Computed values

Crystal  Symmetry  Case  Functional  Result  measured
CsRh2Sb2  I4/mmm, #139  -  r²SCAN  formation energy -0.58 eV per atom  -
Au2InNp  Fm-3m, #225  -  r²SCAN  volume 22.1 Å³ per atom  -
Be12Hf5La3  R-3m, #166  -  r²SCAN  formation energy -0.12 eV per atom  -
H in Pd (1000 ppm vacancies, 100°C)  -  -  Ours   (LDA)  migration barrier 0.323 eV; trap's binding energy 0.201 eV; log10 of the apparent Sieverts' constant in mol/(m³ Pa^½) 6.19; log10 of the permeability in mol/(m s Pa^½) -5.337  -
Ac3Li2Rh7  Cm, #8  (11-2) face  r²SCAN  surface energy 1.19 J/m²  -
rutile (titanium dioxide)  -  (110) face  band alignment in G0W0 (on r²SCAN's bands)  ionisation energy by G0W0 8.16 eV; electron affinity by G0W0 at the most stable face 4.77 eV  ionisation energy = 8 eV ((110) face); TiO2 (rutile, P42/mnm): electron affinity = 4 eV
MoS2: monolayer MoS2 with 4 O added, structure 56b78b  -  -  Ours   (PBEsol)  energy from the start -0.61 eV  -
O2RaSr  P4/nmm, #129  -  r²SCAN  density 6.99 g/cm³; cohesive energy 4.93 eV/atom  -